First-principles data

1. Al5As5GaP (#8): MACE-MPA-0 (machine-learned potential) formation energy -0.48 eV atom⁻¹
2. BeLu2P2S (#187): GGA-PBE formation energy -0.98 eV atom⁻¹
3. TiSiC2 (P63mc): GGA-PBE formation energy -0.12 eV atom⁻¹
4. Cs2Fe2KO4 (#9): PBE+U formation energy -1.49 eV atom⁻¹
5. β-silicon nitride (#176), relaxed from P63: GGA-PBEsol formation energy -1.26 eV atom⁻¹ [experiment: formation enthalpy -828 kJ/mol, or -1.226 eV/atom (powder, 298.15 K, fluorine combustion calorimetry)]
6. Cr4GaS8 (F-43m): GGA-PBE formation energy -0.68 eV atom⁻¹
7. Al2N3Y (#11): r²SCAN+SOC formation energy -1.40 eV atom⁻¹
8. O13Zr8 (#148): MACE-MPA-0 (machine-learned potential) formation energy -3.13 eV atom⁻¹
9. S5SeSn6 (#38): GGA-PBEsol (remark: doubtful: it includes the strain energy of another functional's geometry) formation energy -0.48 eV atom⁻¹
10. CdNa2SnTe4 (#121): MACE-MPA-0 (machine-learned potential) formation energy -0.53 eV atom⁻¹
11. Hf2ScV (#25): GGA-PBE formation energy 0.20 eV atom⁻¹
12. SrBaNb2O6 (P4/mmm): RPBE (remark: doubtful: it includes the strain energy of another functional's geometry) formation energy -2.62 eV atom⁻¹
13. CsVO2F2 (Pnma): PBE+U formation energy -2.74 eV atom⁻¹
14. MoS4W (#187): SCAN (remark: doubtful: it includes the strain energy of another functional's geometry) formation energy -0.90 eV atom⁻¹
15. CdNiO2 (#227): PW91 (remark: doubtful: it includes the strain energy of another functional's geometry) formation energy -0.79 eV atom⁻¹
16. BiGe2Sb3Te8 (#8): r²SCAN (remark: doubtful: it includes the strain energy of another functional's geometry) formation energy 0.03 eV atom⁻¹
17. AsCoMn (#129): GGA-PBEsol formation energy -0.23 eV atom⁻¹
18. NiO3P (#12): GGA-PBE (remark: doubtful: it includes the strain energy of another functional's geometry) formation energy -1.35 eV atom⁻¹
19. CaPbAl4Te8 (P422): GGA-PBEsol (remark: doubtful: it includes the strain energy of another functional's geometry) formation energy -0.56 eV atom⁻¹
20. GeHfO6Sr2 (#225): revPBE formation energy -2.65 eV atom⁻¹
21. Fe3Ni2Pd (#12): PET-OMat-S (machine-learned potential) formation energy 0.01 eV atom⁻¹
22. Cs2SnPbI6 (P4/m): GGA-PBE formation energy -1.12 eV atom⁻¹
23. K2S6Sb2Ti (#147): MACE-MPA-0 (machine-learned potential) formation energy -0.86 eV atom⁻¹
24. S4TiZr (#115): GGA-PBEsol formation energy -1.21 eV atom⁻¹
25. lanthanum copper oxyselenide (#129): AM05 (remark: doubtful: it includes the strain energy of another functional's geometry) formation energy -1.98 eV atom⁻¹
26. CuInPt2 (#123): TPSS (remark: doubtful: it includes the strain energy of another functional's geometry) formation energy -0.37 eV atom⁻¹
27. ScCu2InO4 (P-3m1): GGA-PBE formation energy -1.76 eV atom⁻¹
28. CaMgO2 (#40): GGA-PBE formation energy -2.68 eV atom⁻¹
29. Cr3FeAs4 (P2/m): PET-OMat-S (machine-learned potential) formation energy -0.14 eV atom⁻¹
30. BaBiCl8La (#5): LDA (remark: doubtful: it includes the strain energy of another functional's geometry) formation energy -2.13 eV atom⁻¹
31. BrClI4Rb2Sn (#107): PET-MAD-S 1.6 (machine-learned potential) formation energy -1.32 eV atom⁻¹
32. GaIn7Se7Zr (#156): vdW-DF-C09 formation energy -0.39 eV atom⁻¹